Calculated properties

crystal & space group & case & functional & calculated E_gap [eV] & experimental value \\
\hline
As2 Be4 Te1 & P4_2/nmc & - & HSE06 hybrid DFT & 1.2 & - \\
Ir1 Li4 O4 & I4/m & - & HSE06 hybrid DFT & 2.5 & - \\
LiGaSiSe4 & I222 & - & HSEsol & 2.8 & - \\
Be2 Se1 Te1 & I-42d & - & HSE06 hybrid DFT & 3.0 & - \\
Al4 La6 Ni1 O18 Si1 & I4/mmm & - & HSE06 hybrid DFT & 4.5 & - \\
Ca1 Cl2 F8 & C2/c & - & HSE06 hybrid DFT & 5.8 & - \\
ReSi18N30H11 & P1 & start: r²SCAN & GW (G0W0 from r2SCAN) & 2.5 & - \\
Au2 Sn1 & Cm & ISPIN = 1 & r2SCAN meta-GGA & 0.0 & - \\
As2 Ge1 Sr5 & Pnma & - & HSE06 hybrid DFT & 0.6 & - \\
C2 Re3 W1 & P6_3/mmc & - & r2SCAN meta-GGA & 0.0 & - \\
Mn1 N2 & Pa-3 & - & r2SCAN meta-GGA & 0.0 & - \\
Al1 N3 W1 & R-3 & - & HSE06 hybrid DFT & 2.5 & - \\
La2CuTiO6 & C2/c & - & HSE06 hybrid DFT & 3.0 & - \\
Cu2ScO4 & I41/a & - & r2SCAN meta-GGA & 0.3 & - \\
silver orthovanadate & Pmn2_1 & - & r2SCAN meta-GGA & 1.1 & - \\
wurtzite boron phosphide & - & - & HSE06 hybrid DFT & 1.7 & BP (adamantine, F-43m): band gap = 2.0 eV (300 K) \\
Cd8 Nb5 O28 Ru3 & C2 & - & r2SCAN meta-GGA & 0.9 & - \\
O3 Os1 Tl1 & R-3 & - & HSE06 hybrid DFT & 2.0 & - \\
ThTe2 & P-62m & - & HSE06 with spin-orbit coupling & 0.0 & - \\
MnP-type vanadium arsenide & - & ISPIN = 1 & r2SCAN meta-GGA & 0.0 & VAs (Pnma): band gap = 0 eV (metallic, no gap) \\
B-Ta2O5 & C2/c & - & HSE06 hybrid DFT & 4.8 & Ta2O5 (phase not stated): band gap = 3.9 eV \\
niobium oxyphosphate & C2 & - & r2SCANh & 3.9 & - \\
Al1 Nb1 Zr1 & P4/nmm & - & r2SCAN meta-GGA & 0.0 & - \\
Li3AlF6 & C2/m & - & r2SCAN0 & 12.1 & - \\
C1 Cl6 Cs7 N1 & P1 & - & HSE06 hybrid DFT & 6.5 & - \\
Al4 O8 W1 & P2_1/c & - & HSE06 hybrid DFT & 0.4 & - \\
O5 Sr1 Y2 Zn1 & P4/ncc & - & r2SCAN meta-GGA & 4.1 & - \\
InCrO4 & Cmcm & - & r2SCAN+U & 0.6 & - \\
V6InSn & Pm-3 & - & DFT (PBEsol) & 0.0 & - \\
ringwoodite (magnesium orthosilicate) & - & - & HSE06 hybrid DFT & 7.0 & Mg2SiO4 (forsterite, Pnma): band gap = 8.4 eV (single crystal) \\
Fe8 Sc1 Ta2 Zr1 & P3m1 & - & r2SCAN meta-GGA & 0.0 & - \\
Ca1 Mg4 Te5 & I4/mmm & - & r2SCAN+rVV10 & 1.1 & - \\